Simulation summary

## L21 Co₂TiGe
DFT-r2SCAN results
magnetic moment: 0.5 μB/atom
lab value: saturation moment per atom 0.4975 μB (polycrystal, 2 K, SQUID-VSM saturation magnetization)

## NdMg3 (Fm-3m)
DFT-r2SCAN results
remark: 4f moments left out
magnetic moment: 0.0 μB/atom

## orthorhombic CdSe (Cmcm)
r²SCAN+rVV10 results
calculated band gap E_g: 0.3 eV
lab value: CdSe (α, P63mc): band gap 1.74 eV (298 K)

## GaAl(BO3)2 (C2)
DFT-HSE06 results
calculated band gap E_g: 7.0 eV

## tetragonal Ba₂HoWO₆ (I4/mmm)
r²SCAN+U results
remark: 4f moments left out
magnetic moment: 0.0 μB/atom

## tetragonal Ca₂SbCl (I4₁/amd)
r²SCAN+rVV10 results
D_calc: 3.38 g/cm^3
decomposition energy (negative if stable): 73 meV per atom
cohesive energy (E_coh): 3.93 eV per atom

## WFe2 (P63/mmc)
DFT-PBE results
magnetic moment: 0.4 μB/atom

## RbBe2F5 (C2)
DFT-HSE06 results
calculated smallest direct gap: 9.60 eV